First-principles data

When InGa5PSb5 [P3m1] is calculated with r2SCAN meta-GGA, the density is 5.379 g/cm³, the mean nearest-neighbor separation is 2.601 Å, the lattice parameter a is 4.294 Å, the cell parameter along the c axis is 21.33 Å and the Sb-site bond length averaged over the 4 nearest neighbours is 2.669 Å. We ran HSE06 hybrid DFT on rhombohedral lanthanum ferrite [R-3c, no. 167] (under an applied pressure of 2.5 GPa) and found that its largest atomic spin magnetic moment is 4.181 μB. Experiment gives LaFeO3 (Pnma) at ambient pressure an ordered moment of 4.65 μB (for Fe, 43 K, neutron powder diffraction). When H6 Ir1 Na1 Sn1 [P3m1, no. 156] is calculated with PET-MAD-S 1.6 (machine-learned potential), the min. optical phonon freq. at Γ (imag. as negative) is -65.72 1/cm. We ran DFT-LDA on Ca1 P2 Pd2 [P4/mmm, no. 123] and found that its volume per atom is 16.1 Å³ per atom.